hexagonal I1 P1 W1 in P-6m2, No. 187, on the lattice of WAsI by LDA => N(E) within ~0.2 eV of E$_{F}$ 0.703 states/eV per atom
cubic Mg1 O8 Pt6 Sr1 in Pm-3, No. 200 by PBE => formation energy per atom -0.96 eV/atom
trigonal ordered Mo$_{0.5}$W$_{0.5}$Se$_{2}$ in P-3m1, No. 164, +1.2% uniaxial strain along [11-20] by PBE+D3(BJ) => hole effective mass (harmonic mean over directions) 0.905 mₑ, ΔE vs. the undeformed cell 1.506 meV/atom, applied uniaxial stress (σ > 0 for tension) 2.090 GPa
cubic Y2O3 in Ia-3 by MACE-MPA-0 (machine-learned potential) => average volume per atom 15.3 Å^3/atom; vs expt.: volume 14.89 Å³/atom (diffraction)
PtCoOSe in R3m, +0.75% uniaxial strain along [1-100] by MACE-MPA-0 (machine-learned potential) (remark: doubtful: it relaxed to a cell whose proportions differ from the given one's by over 8%) => average volume per atom 14.9 Å^3/atom
cubic ordered Ga$_{0.5}$Al$_{0.5}$ in Pm-3m, No. 221 by PBE => N(E) within ~0.2 eV of E$_{F}$ 0.404 states/eV per atom, avg. Fermi velocity v$_{F}$ 16.02 10⁵ m/s
Pt3Cd3In2 in Pmm2 by PBE => calculated density 12.63 g/cm^3, ⟨d$_{NN}$⟩ 2.855 angstrom, unit-cell edge length a 4.833 angstrom, cell length b 6.149 angstrom, lattice parameter c 5.099 angstrom, average In-site bond length (4 nearest neighbors) 2.884 angstrom
TaWCSi in C2/m, +2.4% biaxial strain in the (001) plane, other dimensions held by SCAN => theoretical band gap 0.00 eV